How well do first-principles methods describe SmFeB4 (Pbam)?

Volume: calculated: r2SCAN 10.01 Å³/atom | lab: 9.92 Å³/atom (diffraction)